Simulation summary

Bi₃Au₈In₄Sb in Fmm2 was studied in PET-OMat-S (machine-learned potential), where its average volume per atom equals 24.7 Å^3/atom. a (100)-oriented PdRbCsSe₂ surface in Imm2 (film thickness 11.5 Å) was studied in HISS, where its calculated bandgap equals 0.67 eV. A neutral zirconium vacancy defect (v_Zr) in Zr₃NO in R-3 (30-atom simulation cell) was studied in hybrid DFT (HSE06), where its D(E) averaged from about 0.4 eV below to about 0.4 eV above EF equals 0.354 states/eV per atom. Nb3CoBi in P21/m was studied in PET-OMat-S (machine-learned potential), where its formation enthalpy equals 0.08 eV atom⁻¹. Within PET-MAD-S 1.6 (machine-learned potential), the neutral boron interstitial (Bᵢ) in Au₂RhY in P4/mmm (32-atom simulation cell, with respect to the elemental phases) is found to have a defect formation enthalpy ΔHf of -0.02 eV. The (11-20) facet of strontium stannate (SrSnO₃) in R-3c (film thickness 8.6 Å) was studied in hybrid DFT (HSE06), where its calculated bandgap equals 2.99 eV. As measured, bulk SrSnO3 (Pnma) has a band gap of 3.9 eV (powder, 295 K, UV-Vis-NIR reflectance). a (110)-oriented MnP-type iridium monosilicide surface (film thickness 8.4 Å) was studied in hybrid DFT (HSE06), where its calculated bandgap equals 0.00 eV. Within r²SCAN+SOC, the (001) surface of V11Ru in Immm (6.2 Å film) (remark: doubtful: it includes the strain energy of another functional's geometry) is found to have an E_surf of 2.93 J m-2.